- monoclinic Hf2TaNi2Si3 (Cm, monoclinic), -0.8% equibiaxial strain in (001): SevenNet-0 (machine-learned potential) energy relative to the unstrained structure 1.471 meV per atom, ⟨σ∥⟩ (tension positive) -1.992 GPa
- orthorhombic Si2GeO6 (C222, orthorhombic): DFT (PBE) (remark: doubtful) hole effective mass mh* harmonically averaged over directions 2.857 mₑ
- MgSnO3 (Pm-3m): optB88-vdW volume per atom 13 Å³ per atom
- rhombohedral NaCu3O2 (R-3m, rhombohedral): DFT (PBEsol) volume per atom 14 Å³ per atom
- ilmenite-type MnNiO3 (R-3), +1.6% biaxial strain in the (0001) plane, other dimensions held: PBEsol+U magnetic moment 0.2 Bohr magnetons per atom [experiment: unstrained MnNiO3 (ilmenite, R-3): saturation moment per atom = 0.14 μB (approximate, per formula unit)]
- SiC (P3m1): DFT (PBEsol) volume per atom 11 Å³ per atom [experiment: SiC (R3m): volume = 10.33 Å³/atom (diffraction)]
- cubic HfAg3 (Pm-3m, cubic): DFT (PBE) heat of formation 0.2 eV atom⁻¹
- monoclinic GeSiN2O (Cm, monoclinic), +2% equibiaxial strain in (001): DFT-LDA computed lowest direct bandgap 3.296 eV
- rhombohedral CoPSe3 (R-3, rhombohedral), under an applied pressure of 8 GPa: DFT (r2SCAN) N(E) within ~0.2 eV of EF 0.395 states/eV per atom
- rhombohedral Zn2SnGeO6 (R3, rhombohedral): DFT-LDA heat of formation -1.9 eV atom⁻¹
- paraguanajuatite (Bi2Se3), under an applied pressure of 1.5 GPa: MACE-MPA-0+D3(BJ) (machine-learned potential) (remark: without LO-TO splitting) highest Γ-point phonon frequency 198 1/cm [experiment: Bi2Se3 (rhombohedral alpha, R-3m) at ambient pressure: highest zone-centre phonon = 172 cm⁻¹ (single crystal, Raman spectroscopy)]
- monoclinic AgGaCl4 (C2/m, monoclinic): PBE+D3(BJ) effective mass of electrons 0.49 mₑ
- monoclinic ordered Hf0.25Ti0.75O2 (Pm, monoclinic): DFT (PBE) a-axis lattice constant 6.092 angstrom, b lattice parameter 3.836 angstrom, unit-cell edge length c 9.203 angstrom, crystallographic density Dx 3.476 g/cm³, average nearest-neighbour interatomic distance 1.869 angstrom, conventional-cell β 90.75 degrees
- hexagonal Cs2Rb6VO6 (P6_3cm, hexagonal): PBE+U computed E_CBM − E_VBM over the mesh k-points only (may exceed the true Eg, taken as 0 if below 0.1 eV) 0.00 eV
- BiAl3O6 (R3): SevenNet-0 (machine-learned potential) shear modulus (VRH average) 83.93 GPa, Hill Young's modulus EH 214.2 GPa, C11 318.1 GPa, C12 129.6 GPa, C13 75.27 GPa, C33 257.6 GPa
- monoclinic Sn7ZnO8 (Cm, monoclinic), uniaxially strained by +2% along [100]: HSE06@PBE computed lowest direct bandgap 1.317 eV
- tetragonal BaSrBi (I4/mmm, tetragonal), under biaxial strain of +2% in the (001) plane, other dimensions fixed: DFT (PBEsol) average nearest-neighbour interatomic distance 3.451 angstrom, min. Bi–1NN distance 3.357 angstrom, largest Bi–ligand distance in the first coordination shell 3.737 angstrom
- Pt4TiSi3 (Pm), -2.4% biaxial strain in the (010) plane, other dimensions held: MACE-MPA-0 (machine-learned potential) energy relative to the unstrained structure 20.83 meV per atom, ⟨σ∥⟩ (tension positive) -9.407 GPa
- orthorhombic SiZr2TiO8 (Pmm2, orthorhombic): AM05 (remark: doubtful: it includes the strain energy of another functional's geometry) heat of formation -2.8 eV atom⁻¹
- kyanite (Al2SiO5) (P-1), +3% uniaxial strain along [001], other dimensions held: HSE06@PBE computed lowest direct bandgap 7.483 eV [experiment: unstrained Al2SiO5 (kyanite, P-1): band gap = 9.4 eV (300 K, normal-incidence specular reflectance)]
- goethite (HFeO2): DFT (PBE) a-axis lattice constant 10.02 angstrom, b lattice parameter 3.016 angstrom, unit-cell edge length c 4.655 angstrom, crystallographic density Dx 4.196 g/cm³, average nearest-neighbour interatomic distance 1.434 angstrom, min. H–1NN distance 0.990 angstrom [experiment: a = 9.956, b = 3.021, c = 4.608 Å (295 K, on the paper's own axes), density = 4.26 g/cm³ (goethite, printed as specific gravity)]
- orthorhombic MnCoPtNi (Pmmm, orthorhombic), +3% equibiaxial strain in (001): DFT-LDA magnetic moment 1.0 Bohr magnetons per atom
- trigonal ErCo8Al3 (P3m1, trigonal): DFT (PBE) heat of formation -0.2 eV atom⁻¹
- Ga3AlAs4 (Pm): PET-MAD-S 1.6 (machine-learned potential) volume per atom 23 Å³ per atom
- In3Ga3S2Se4 (Cm), -2% uniaxial strain along [100]: rev-vdW-DF2 effective mass of electrons 0.09 mₑ
- Ba3MgP2O (P4/mmm): DFT (PBE) (remark: without LO-TO splitting) highest Γ-point phonon frequency 472 1/cm
- orthorhombic NbMo3 (Cmmm, orthorhombic), uniaxially strained by +1% along [010]: optB88-vdW volume per atom 16 Å³ per atom
- cubic KNaSbNbO6 (F-43m, cubic), under biaxial strain of +3% in the (110) plane, other dimensions fixed: HSE06@PBE computed band-gap energy 3.4 eV
- Li2TaNbO6 (R3): HSE06@PBE computed lowest direct bandgap 6.045 eV
- rhombohedral ScAgS2 (R3m, rhombohedral): SevenNet-l3i5+D3(BJ) (machine-learned potential) volume per atom 20 Å³ per atom
- monoclinic W2MoGeSi5 (Cm, monoclinic): PET-OMAD-S (machine-learned potential) lowest zone-centre optic mode frequency (negative when imaginary) 133.9 1/cm
- GaSb: rSCAN volume per atom 29 Å³ per atom